DFT results

Hf2CrSi6 (C222)
functional: PBEsol
E<sub>form</sub>: -0.47 eV/atom

Zn3NbAu4 (P4/mmm)
functional: HISS
density of states within about 0.2 eV of the Fermi energy: 0.344 states/eV per atom

C50H60N4S2 (P-1)
functional: HSE06+D3(BJ)
calculated energy band gap: 1.05 eV

Mn4FeAl2O (P-3m1)
functional: SevenNet-l3i5 (machine-learned potential)
remark: doubtful: it relaxed to a cell whose proportions differ from the given one's by over 8%
lowest optical phonon frequency at Γ (imaginary shown as negative): 83.45 cm^-1

Co3NiAl2 (Cm)
functional: MACE-MPA-0 (machine-learned potential)
bulk modulus B: 162 GPa

Mo3Co4Sn2 (P-3m1)
functional: HSE06
remark: doubtful
V/N: 14.6 Å³/atom

zircon LuO<sub>4</sub>V, uniaxial strain ε = +1% along [110]
functional: r²SCAN
remark: doubtful
hole effective mass m<sub>h</sub>* harmonically averaged over directions: 6.539 m_e

Ba<sub>2</sub>N<sub>5</sub>Zr<sub>2</sub> (P4/mmm, no. 123)
functional: PBEsol
V/N: 17.2 Å³/atom

LaSiZn (P-6m2, no. 187)
functional: SCAN+rVV10
calculated energy band gap: 0.00 eV

NbAg2 (P6/mmm)
functional: BLYP
density of states within about 0.2 eV of the Fermi energy: 0.383 states/eV per atom
avg. Fermi velocity v<sub>F</sub>: 4.384 10⁵ m/s
Voigt–Reuss–Hill shear modulus: 46.30 GPa
Young's modulus (Voigt–Reuss–Hill average): 122.6 GPa
elastic tensor component C<sub>11</sub>: 190.7 GPa
elastic tensor component C<sub>12</sub>: 87.40 GPa

Cu<sub>7</sub>Ni (Fm-3m, no. 225)
functional: optB88-vdW
remark: doubtful: it includes the strain energy of another functional's geometry
E<sub>form</sub>: 0.01 eV/atom

AsB<sub>4</sub>P<sub>3</sub> (P3m1, no. 156), shear strain of +1.2% between the [11-20] and [1-100] directions
functional: HSE06
calculated minimum vertical band gap: 3.257 eV

Pd<sub>3</sub>Ru (Pm-3m, no. 221)
functional: PBEsol+DMFT
calculated energy band gap: 0.00 eV

C<sub>6</sub>Hf<sub>2</sub>V<sub>7</sub> (P1, no. 1)
functional: PBEsol
density of states within about 0.4 eV of the Fermi energy: 0.455 states/eV per atom

Co<sub>4</sub>Si (I4/m, no. 87), up-up-down magnetic order
functional: BEEF-vdW
density of states within about 0.4 eV of the Fermi energy: 1.706 states/eV per atom
largest on-site spin moment: 0.000 μB

Al<sub>7</sub>As<sub>6</sub>GaN<sub>2</sub> (Pm, no. 6)
functional: r²SCAN
E<sub>form</sub>: -0.56 eV/atom

MnCo2Pd (P3m1)
functional: HSE06
density of states within about 0.2 eV of the Fermi energy: 0.275 states/eV per atom
spin polarization near the Fermi level: -15.93 %
largest on-site spin moment: 3.976 μB

C<sub>4</sub>Fe<sub>3</sub>Mn (Pmm2, no. 25)
functional: HSE06
density of states within about 0.2 eV of the Fermi energy: 0.220 states/eV per atom

Hf<sub>2</sub>NiSi<sub>2</sub> (C2/m, no. 12)
functional: HSE06
E<sub>form</sub>: -0.93 eV/atom

C<sub>4</sub>H<sub>4</sub>N<sub>8</sub>O<sub>2</sub> (P2<sub>1</sub>/c, no. 14), under 6 GPa
functional: r²SCAN+D4
V/N: 8.2 Å³/atom
experiment: C4H4N8O2 (P21/c) at ambient pressure: volume = 10.03 Å³/atom (153 K, diffraction)

AlCuPt (Imma, no. 74), using the RuCuAl cell parameters
functional: PBEsol
density of states within about 0.2 eV of the Fermi energy: 0.377 states/eV per atom

ordered Ta<sub>2.5</sub>Nb<sub>0.5</sub>Si<sub>2</sub> (P4/m, no. 83)
functional: HSE06
remark: doubtful: it includes the strain energy of another functional's geometry
E<sub>form</sub>: -0.68 eV/atom

BaHfPd<sub>2</sub>Sb<sub>2</sub> (P-3m1, no. 164)
functional: LAK
remark: doubtful: it includes the strain energy of another functional's geometry
E<sub>form</sub>: -0.81 eV/atom

MoNb<sub>7</sub> (I4/mmm, no. 139)
functional: optB86b-vdW
density of states within about 0.2 eV of the Fermi energy: 1.329 states/eV per atom